According to PET-OMat-S (machine-learned potential), cubic RbHgBr<sub>3</sub> (Pm-3m) has a shear modulus (Hill average) of 7.66 GPa, a Young's modulus (Hill average) of 20.61 GPa, an elastic constant C11 of 36.47 GPa, an elastic constant C12 of 15.00 GPa, an elastic constant C44 of 6.10 GPa and a Poisson's ratio (Hill average) of 0.345.
According to DFT-PBE, tetragonal ordered Ga<sub>0.5</sub>Al<sub>0.5</sub>N (P4/mmm) (-1% [001] uniaxial strain) has a lattice constant a of 2.963 Å, a lattice constant c of 4.138 Å, a density of 5.701 g/cm³, a mean distance to the nearest neighbour of 2.069 Å, a shortest distance from Ga to its first shell of neighbours of 2.069 Å and a longest distance from Ga to its first shell of neighbours of 2.095 Å.
At the DFT-PBE level, orthorhombic Co<sub>11</sub>Zn<sub>6</sub>B<sub>6</sub> (Pmmm) shows a largest spin moment on one atom of 0.000 μB.
According to optB88-vdW, rhombohedral YLu<sub>2</sub>ScO<sub>6</sub> (R3) ((11-20) plane strained biaxially by -1%) has a theoretical smallest direct gap of 4.175 eV.
According to DFT-r2SCAN, monoclinic TiHfCN (Cm) has a density of states within about 0.4 eV of the Fermi level of 0.268 states/eV per atom.
According to DFT-PBEsol, Ni6Ge2P (P-62m) (at 2 GPa) has a change in volume of -0.971 %.
According to PET-MAD-S 1.6 (machine-learned potential), tetragonal ordered Sn<sub>0.125</sub>Si<sub>0.375</sub>Ge<sub>0.5</sub> (P-4m2) (+0.8% [001] uniaxial strain) (remark: without LO-TO splitting) has a top optical phonon of 397 cm⁻¹.
According to DFT-PBEsol, orthorhombic Sn<sub>2</sub>CGe (Pmn2<sub>1</sub>) has a lattice constant a of 3.883 Å, a lattice constant b of 7.996 Å, a lattice constant c of 5.506 Å, a density of 6.256 g/cm³, a mean distance to the nearest neighbour of 2.298 Å and a shortest distance from Ge to its first shell of neighbours of 2.575 Å.
At the MACE-MPA-0 (machine-learned potential) level, NbAl12 (Im-3) shows a lowest optical phonon at the zone centre (negative if imaginary) of 126.8 cm⁻¹.
According to SevenNet-l3i5+D3(BJ) (machine-learned potential), t-ZrO<sub>2</sub> has a shear modulus (Hill average) of 61.86 GPa, a Young's modulus (Hill average) of 165.7 GPa, an elastic constant C11 of 338.5 GPa, an elastic constant C12 of 214.7 GPa, an elastic constant C13 of 61.85 GPa and an elastic constant C33 of 256.1 GPa. Experiment gives it a Young's modulus of 210 GPa (tetragonal, ceramic, Y2O3-stabilised (Y-TZP)). Experiment gives ZrO2 (baddeleyite, P21/c) a shear modulus of 97 GPa.
According to HSE06@PBE, a two-dimensional structure of ordered Hg<sub>0.5</sub>Zn<sub>0.5</sub>Cl<sub>2</sub> has a theoretical smallest direct gap of 4.016 eV.
At the WC level, CdHgSTe (P4/mmm) (on the lattice of GeHgSTe) shows a density of states within about 0.2 eV of the Fermi level of 0.260 states/eV per atom.
At the PBE+D3(BJ) level, orthorhombic MgSn<sub>3</sub>O<sub>4</sub> (Pmm2) (external pressure of 4.5 GPa) shows a volume of 15.5 Å³ per atom.
At the PET-OMat-S (machine-learned potential) level, 6H-SiC (remark: doubtful: it includes the strain energy of another functional's geometry) shows an energy relative to the P-6m2 structure of -493.7 meV/atom.
According to DFT-r2SCAN, rhombohedral PdNi (R-3m) (initial symmetry R-3m) (remark: doubtful: it includes the strain energy of another functional's geometry) has an energy of formation of 0.05 eV per atom.
According to DFT-r2SCAN, trigonal Mn<sub>2</sub>OTe (P3m1) has a density of states within about 0.2 eV of the Fermi level of 0.456 states/eV per atom, a mean Fermi velocity of 3.493 10⁵ m/s, a spin polarisation near the Fermi level of -35.18 % and a largest spin moment on one atom of 4.354 μB.
According to DFT-PBE, MnP-type PtGe (Pnma) (+2.25% biaxial strain in the (001) plane) has a density of states within about 0.2 eV of the Fermi level of 0.244 states/eV per atom.
According to DFT-r2SCAN, rhombohedral ordered Sn<sub>0.5</sub>Ge<sub>0.125</sub>Si<sub>0.375</sub> (R3m) (biaxially strained by +1% in the (0001) plane, cell otherwise fixed) has a density of states within about 0.2 eV of the Fermi level of 0.128 states/eV per atom.
According to HSE06@PBE, cubic PbHfO<sub>3</sub> (external pressure of 6 GPa) has a theoretical smallest direct gap of 3.517 eV. As measured, PbHfO3 (perovskite, Pbam) at ambient pressure has a band gap of 3.4 eV (optical measurement).
According to DFT-PBE, TaMoSe4 (P-3m1) (-1.5% biaxial strain in the (0001) plane) has a density of states within about 0.4 eV of the Fermi level of 0.360 states/eV per atom.
At the DFT-PBE level, zinc-blende InSb (F-43m) (+2% uniaxial strain along [001], other dimensions held) shows a lowest optical phonon at the zone centre (negative if imaginary) of 158.9 cm⁻¹.
According to DFT-PBE, WN2 (Fd-3m) (+4.5% uniaxial strain along [001], other dimensions held) (remark: without LO-TO splitting) has a top optical phonon of 1128 cm⁻¹.
At the DFT-PBEsol level, cubic LuPtCu<sub>4</sub> (F-43m) shows a density of states within about 0.2 eV of the Fermi level of 0.613 states/eV per atom.
At the vdW-DF-C09 level, trigonal WZrSe<sub>4</sub> (P3m1) shows a volume of 22.1 Å³ per atom.